DFT results

ordered Mg0.25Cd0.25Hg0.5Te (I-42m) / PET-OMAD-S (machine-learned potential) / average volume per atom: 34.2 Å^3/atom
Be3MgS3Se (P3m1) / BLYP+U / average volume per atom: 17.8 Å^3/atom
W2SnSeS4Te (Cm) / rVV10 / average volume per atom: 22.8 Å^3/atom
MgTe (magnesium telluride) (R3m), (0001) plane strained biaxially by +0.5% / PBEsol+D3(BJ) / average volume per atom: 32.3 Å^3/atom; vs experiment: unstrained MgTe (P63mc): volume = 32.42 Å³/atom (diffraction)
α2-trititanium aluminide / PET-MAD-S 1.6 (machine-learned potential) / average volume per atom: 16.7 Å^3/atom; vs experiment: volume = 16.72 Å³/atom (300 K, diffraction)
ordered In0.25Ga0.75As0.5Sb0.5 (R3m) / r2SCAN / average volume per atom: 27.2 Å^3/atom
MgCd2S3 (P3m1) / AM05 / average volume per atom: 24.3 Å^3/atom
Fr2TlGaCl6 (Fm-3m) / PBEsol / average volume per atom: 30.8 Å^3/atom
CuNb2Sb3 (P-4m2), [001] axis strained uniaxially by -1.5% / PBEsol / average volume per atom: 19.2 Å^3/atom
TaWPd6 (Cmmm) / r2SCAN / average volume per atom: 15.0 Å^3/atom
ZrNbMo4 (P-3m1) / PET-OMat-S (machine-learned potential) / average volume per atom: 17.0 Å^3/atom
Gd3GaC (Pm-3m) / PBEsol / average volume per atom: 22.7 Å^3/atom
1T-platinum diselenide (P-3m1) / rVV10 / average volume per atom: 21.8 Å^3/atom; vs experiment: volume = 20.18 Å³/atom (diffraction)
TiSnO4 (Pmma), 2 + 2 superlattice / rigid-ion Morse (force field) / average volume per atom: 12.3 Å^3/atom
ordered In0.5Ga0.5As0.5Sb0.5 (P4mm), (001) plane strained biaxially by +1.5% / optPBE-vdW / average volume per atom: 28.0 Å^3/atom
Fe2CoSi (C2/m) / PET-OMat-S (machine-learned potential) / average volume per atom: 11.2 Å^3/atom
TiSn3C4 (P3m1) / PBEsol / average volume per atom: 15.2 Å^3/atom
AgPbP (R3m) / HSE06 / average volume per atom: 29.8 Å^3/atom
Pb4SnTe5 (Immm) / GFN1-xTB (tight binding) / average volume per atom: 29.0 Å^3/atom
CaCu4P2 (R-3m) / HSE06 / average volume per atom: 15.1 Å^3/atom
YRuIrGa2 (I-4m2) / r2SCAN / average volume per atom: 17.8 Å^3/atom
Hf2CrN3 (Immm), (001) plane strained biaxially by -0.75% / MACE-MPA-0 (machine-learned potential) / average volume per atom: 10.7 Å^3/atom
LaAuOS (P4/nmm) / r2SCAN / average volume per atom: 18.6 Å^3/atom
delafossite PtCoO2 / SG4 / average volume per atom: 10.1 Å^3/atom